vacancy-ordered double perovskite Rb2PdCl6: theory against experiment

Lattice constant a
- experiment: 9.87 Å (cubic)
- calculated, PBE: 10.18 Å
- calculated, PBEsol: 9.837 Å
- calculated, r²SCAN: 9.94 Å

Volume
- experiment: 27.69 Å³/atom (diffraction)
- calculated, WC: 26.51 Å³/atom
- calculated, MACE-MPA-0 (machine-learned potential): 29.84 Å³/atom
- calculated, SevenNet-0+D3(BJ) (machine-learned potential): 26.75 Å³/atom
- calculated, HSEsol: 26.79 Å³/atom
- calculated, PBE: 29.5 Å³/atom
- calculated, HSE06: 28.62 Å³/atom
- calculated, r²SCAN+rVV10: 26.09 Å³/atom
- calculated, r²SCAN: 27.21 Å³/atom
- calculated, SevenNet-l3i5+D3(BJ) (machine-learned potential): 26.98 Å³/atom
- calculated, PBEsol: 26.44 Å³/atom
- calculated, PET-OMAD-S (machine-learned potential): 26.65 Å³/atom
- calculated, LDA: 24.13 Å³/atom